Simulation summary

AlAc₃Se₆ (space group Cmc2₁, #36) by DFT-HSE06 → calculated minimum direct band gap 2.86 eV, calculated band gap in the presence of spin-orbit coupling 2.82 eV
SnTiO₄ (space group Cmmm, #65) by DFT-HSE06 → V/N 11.2 Å³ per atom
Ir₂Si₃ (space group P3̄m1, #164) by DFT-r2SCAN → density 10.74 g/cm^3, E_hull (compound itself excluded from the hull) 234 meV atom⁻¹, cohesive energy of the solid 6.10 eV atom⁻¹, N(E_F) 0.18 per eV per atom
KAgCO3 (space group Ibca) by DFT-r2SCAN → V/N 14.3 Å³ per atom [experimental value: volume = 14.58 Å³/atom (293 K, diffraction)]
ScSeS (space group P2₁/c, #14) by DFT-r2SCAN → shear modulus of elasticity 41 GPa, E 104 GPa
SbB₄As₃O₁₆ (space group R3, #146) by an optimally tuned hybrid (PBE-based) → optimally tuned α_SR 30.2 %, WF spread Ω for the orbital used to tune the hybrid 0.87 Å²
Al₃IrTa₂ (space group Cmcm, #63) by DFT-r2SCAN → formation energy -0.64 eV atom⁻¹
beta-mercury sulfide, Hᵢ center by a hydrogen-like model (on r2SCAN+rVV10's band mass) (remark: a hydrogen-like estimate) → deepest defect level measured from the nearest band edge 0.00 eV, position of the defect's donor level below E_CBM 0.00 eV
ZnLi₄Ge₂TeSe₆ (space group Cc, #9) by DFT-HSE06 → calculated band gap 2.66 eV
Al₅MnEr₆O₁₈ (space group P1̄, #2) by DFT-r2SCAN (remark: 4f moments left out; the magnetic order is undecided) → magnetic moment 0.13 Bohr magnetons per atom
C15 Co₂Nb (space group Fd3̄m, #227) by DFT-r2SCAN → maximum local magnetic moment 1.60 Bohr magnetons, μ_0M 1.00 T, spin polarization ratio at the Fermi energy (absolute value) 4 %, energetic preference for ferromagnetism over the lowest-lying alternative ordering 67 meV per magnetic atom
Nb₃AgO₈ (space group C2/c, #15) by DFT-r2SCAN → shear modulus of elasticity 45 GPa, E 121 GPa
Sn₂Ca₅As₆ (space group C2/m, #12) by DFT-r2SCAN → magnetic moment 0.00 Bohr magnetons per atom
(100)-oriented La₃₂BTe₂₃ surface (space group I4̄, #82) by r2SCAN+rVV10 → E_surf 0.91 J/m^2
zinkosite (zinc sulfate) by DFT-HSE06 → HSE06 Fermi surface complexity factor for electrons 1, m_e* (HSE06, lightest direction) 0.45 m₀, HSE06 electron effective mass along the heaviest direction 0.52 m₀, minimum vertical separation between the two lowest conduction bands near the CBM (HSE06) 1.91 eV, assured N_v*K* for electrons (HSE06) 1, assured HSE06 electron DOS effective mass 0.47 m₀
Sn₃Be₂Se₃S₃Cl₄ (space group P1̄, #2) by DFT-HSE06 → calculated minimum direct band gap 1.80 eV
Cs₂AsTe₃ (space group P2₁/c, #14) by G0W0 with spin-orbit coupling → calculated band gap 1.74 eV
MnBeZn14Ge16As24P8 (space group P1) by DFT-r2SCAN → V/N 21.7 Å³ per atom
Rb2TeO4 (space group C2/m) by derived from HSE06, and from the study of self-trapping (r2SCAN, with the carrier's self-interaction removed) → calculated E_g − STH level depth 2.04 eV
TiGa3 (space group Pm-3m) by DFT-r2SCAN → magnetic moment 0.00 Bohr magnetons per atom
YTaO4 (space group I41/amd) by DFT-HSE06 → calculated band gap 6.05 eV [experimental value: YTaO4 (P2/c): optical gap = 5.1 eV (at an unstated temperature, from absorption and luminescence, on a powder)]
ZnCuTi₂Si₂ (space group Pmn2₁, #31) by DFT-r2SCAN → V/N 14.0 Å³ per atom
(110)-oriented Al₅Ba₄SiAsO₁₂ surface (space group I4̄, #82) by DFT-r2SCAN (remark: may be polar) → E_surf 1.23 J/m^2
WCu₃O₆ (space group Pa3̄, #205) by DFT-r2SCAN → formation energy -1.36 eV atom⁻¹